DFT results

As measured, Mg2SnO4 (alloy, Fd-3m) has a static permittivity of 7.6 (microwave cavity). According to DFT-PBE, Mg2SnO4 (Pbam) has a total (electronic + ionic) dielectric constant of 11.